First-principles data

HISS+SOC gives the (110) surface of NbVMo₂ (space group Fm3̄m) (4.4 Å film) a work function of 4.47 eV. Experimentally, undoped Na3InP2 (P21/c) has a band gap of 1.37 eV (powder, UV-Vis reflectance). PBEsol gives Sn substituting for In (site 1 of 2) in Na3InP2 (space group P21/c) (1 in 8) a theoretical widest gap near the Fermi level of 0.579 eV and a theoretical gap between filled and empty levels of 0.000 eV. MACE-MPA-0 (machine-learned potential) predicts that a neutral Sb vacancy (5-fold site) in Sr2Pd4SnSb3 (space group P-4m2) (30-atom cell, from the pure elements) has a formation energy of 2.38 eV. rVV10 predicts that a 2D form of orange HgI₂ (space group I4₁/amd) (2 layers) has a cleavage energy of 0.36 J/m². r²SCAN predicts that Au4Cu2Li3 (space group C2/m) has a formation energy of -0.33 eV per atom. vdW-DF2 predicts that the (110) surface of Ag₂PdSnF₈ (space group P1̄) (3.7 Å film) has a theoretical smallest direct gap of 1.199 eV. r²SCAN gives BaRhTeO6 (space group P312) a volume of 15.3 Å³ per atom. LDA predicts that a neutral In vacancy in Ag₂In₂GeO₆ (space group C2/m) (33-atom cell, from the pure elements) (remark: doubtful: it includes the strain energy of another functional's geometry) has a formation energy of 6.58 eV.